DFT results

formula  symmetry  theory  result  observed
HgMn4PaS8  R3m  r²SCAN  μ_Pa 0.09 μ_B  -
SrBiMn2O6  Cm  r²SCAN+U  μ_Mn 3.12 μ_B  -
TaV4Fe5  P4/mmm  r²SCAN  μ_Ta -0.20 μ_B  -
Rb3Sc2PuSe6  C2/m  r²SCAN+rVV10  μ_Pu 4.80 μ_B  -
TiFePt3  C2/c  r²SCAN  μ_Ti -0.25 μ_B; μ_Fe 3.23 μ_B  -
Li3WF7  R3m  r²SCAN+U  μ_W 0.95 μ_B  -
K3LaCe2S6  C2/m  r²SCAN+rVV10  μ_Ce 0.99 μ_B  -
Eu4AsS3  I4/mmm  r²SCAN+rVV10  μ_As -0.16 μ_B  -
WMnAs2  Pmn21  r²SCAN  μ_W -0.09 μ_B; μ_Mn 3.36 μ_B  -
LuMnO3 (lutetium manganite)  Pnma  r²SCAN+U  μ_Mn 3.34 μ_B  ordered moment = 3.37 μB (for Mn, 8 K, neutron powder diffraction)
Nb5Mn4Fe  P4/mmm  r²SCAN  μ_Fe 1.77 μ_B  -
Tl3Mn2VF9  P-3m1  r²SCAN+U  μ_V 2.28 μ_B  -
FeIr6Ga5  Immm  r²SCAN  μ_Fe 3.37 μ_B  -
V5Cr4Fe  P4/mmm  r²SCAN  μ_Fe 2.22 μ_B  -
NbV4Sn  F-43m  r²SCAN  μ_Nb 0.09 μ_B; μ_V 0.18 μ_B  -
La3Sc2Ge3  P63/mcm  r²SCAN  μ_La 0.17 μ_B; μ_Sc 0.43 μ_B; μ_Ge -0.06 μ_B  -
RbScPuBr6  P-31c  r²SCAN+rVV10  μ_Sc 0.30 μ_B; μ_Pu 5.23 μ_B  -
Ti2Te3  R-3  r²SCAN+rVV10  μ_Te -0.04 μ_B  -
UFe2Zn20  Fd-3m  r²SCAN  μ_U 2.39 μ_B  -
clinopyroxene NaMnGe2O6  -  r²SCAN+U  μ_Mn 3.36 μ_B  ordered moment = 1.92 μB (for Mn, 3 K, neutron powder diffraction)
BaAg2MnV2O8  P-3  r²SCAN+U  μ_Mn 4.18 μ_B; μ_V 0.09 μ_B  -
Na3ZnF6  P21/c  r²SCAN  μ_Zn 0.30 μ_B  -
Li3Mn2TiSe6  C2/m  r²SCAN  μ_Mn 4.18 μ_B; μ_Ti 0.24 μ_B  -
Ta2NiZn3  P63/mmc  r²SCAN  μ_Ta 0.32 μ_B; μ_Ni 0.42 μ_B  -
Ba8RhPt2Zn  P2/m  r²SCAN  μ_Zn 0.12 μ_B  -
RbPu2Cl5  I4/mcm  r²SCAN+U  μ_Pu 5.47 μ_B  -
Fe2OF3  Amm2  r²SCAN+U  μ_O 0.27 μ_B  -
Rb3PuF7  Cm  r²SCAN+U  μ_Pu 3.54 μ_B  -
La4CoSn  C2/m  r²SCAN  μ_Co 0.03 μ_B  -
FePtCu  Imm2  r²SCAN  μ_Fe 3.26 μ_B; μ_Pt 0.32 μ_B; μ_Cu 0.07 μ_B  -
RbTc(PO4)2  C2/m  r²SCAN  μ_Tc 1.19 μ_B  -
TlNpVO6  C2  r²SCAN+U  μ_Np 0.81 μ_B  -